{"formula": "BaO8V3", "sg": "P21/m", "xc": "r2SCAN+U", "atomic volume [Å3/atom]": 13.5}
{"formula": "Ag16Hg8MoSe32Sn7", "sg": "Cm", "xc": "r2SCAN+rVV10", "atomic volume [Å3/atom]": 27.5}
{"formula": "Ca7F16Zn", "sg": "Fm-3m", "case": "spin polarization neglected", "xc": "PBE0", "atomic volume [Å3/atom]": 13.2}
{"formula": "CLa3Sb", "sg": "P4/mbm", "xc": "r2SCAN", "atomic volume [Å3/atom]": 27.9}
{"formula": "Al3Pt4Sc2", "sg": "Cmce", "xc": "r2SCAN", "atomic volume [Å3/atom]": 16.5}
{"formula": "Bi4InSe7", "sg": "P-3m1", "xc": "r2SCAN+rVV10", "atomic volume [Å3/atom]": 28.4}
{"formula": "Lu2O6W", "sg": "P2/c", "xc": "r2SCAN+U", "atomic volume [Å3/atom]": 11.9, "experimental value": "volume 11.96 Å³/atom (300 K, diffraction)"}
{"formula": "CuRhZr4", "sg": "P4/mmm", "xc": "r2SCAN", "atomic volume [Å3/atom]": 19.4}
{"formula": "As2CdK4", "sg": "R-3m", "xc": "HSE06", "atomic volume [Å3/atom]": 39.1, "experimental value": "volume 38.42 Å³/atom (diffraction)"}
{"formula": "Cu5Ga3La2", "sg": "P4mm", "xc": "r2SCAN", "atomic volume [Å3/atom]": 18.1}
{"formula": "HgTe4Zn3", "sg": "Pmn21", "xc": "r2SCAN", "atomic volume [Å3/atom]": 30.1}
{"formula": "In5S12Y3", "sg": "P21/m", "xc": "r2SCAN+rVV10", "atomic volume [Å3/atom]": 22.2}
{"formula": "Sb(N3)3", "sg": "R-3", "xc": "r2SCAN+rVV10", "atomic volume [Å3/atom]": 14.0}
{"formula": "Al31C32SnV64", "sg": "P-6m2", "xc": "r2SCAN", "atomic volume [Å3/atom]": 11.9}
{"formula": "CaNi2Zn3", "sg": "P6/mmm", "xc": "r2SCAN", "atomic volume [Å3/atom]": 15.4}
{"formula": "Ga5Rh", "sg": "I4/mcm", "xc": "r2SCAN", "atomic volume [Å3/atom]": 16.7}
{"formula": "Ba11MgO16Sr4", "sg": "I4/mmm", "xc": "r2SCAN0", "atomic volume [Å3/atom]": 19.4}
{"formula": "Pd3Rh", "sg": "I4/mmm", "xc": "r2SCAN", "atomic volume [Å3/atom]": 14.8}
{"formula": "BNaS2", "sg": "R-3c", "xc": "r2SCAN+rVV10", "atomic volume [Å3/atom]": 19.9, "experimental value": "volume 20.65 Å³/atom (diffraction)"}
{"formula": "AgAlSTe", "sg": "Cc", "xc": "r2SCAN", "atomic volume [Å3/atom]": 25.6}
{"formula": "MoO32Si7Sr16", "sg": "P1", "xc": "PBEsol", "atomic volume [Å3/atom]": 14.1}
{"formula": "Hf2N3Y", "sg": "P-3m1", "xc": "r2SCAN", "atomic volume [Å3/atom]": 12.4}
{"formula": "Rh2S6Ta9", "sg": "P-62m", "xc": "r2SCAN", "atomic volume [Å3/atom]": 18.6}
{"formula": "cubic HfMo2O8", "sg": "P213", "xc": "r2SCAN", "atomic volume [Å3/atom]": 17.4}
{"formula": "GaPSr", "sg": "Cmcm", "xc": "HSE06", "atomic volume [Å3/atom]": 24.7}
{"formula": "AgBe7Mg8P32Si16", "sg": "I-4", "xc": "r2SCAN", "atomic volume [Å3/atom]": 19.0}
{"formula": "As2FeSc6", "sg": "P-62m", "xc": "PBEsol", "atomic volume [Å3/atom]": 19.0}
{"formula": "In2La4O", "sg": "I4/mmm", "xc": "r2SCAN+rVV10", "atomic volume [Å3/atom]": 29.8}
{"formula": "P27PtZr26", "sg": "Fm-3m", "xc": "PBEsol", "atomic volume [Å3/atom]": 17.9}
{"formula": "Ge2Se", "sg": "Cmcm", "xc": "r2SCAN+D4", "atomic volume [Å3/atom]": 24.8}
{"formula": "CoO32Se8Te7", "sg": "P1", "xc": "HSEsol", "atomic volume [Å3/atom]": 15.2}
{"formula": "InSbSe", "sg": "P-3m1", "xc": "r2SCANh", "atomic volume [Å3/atom]": 33.2}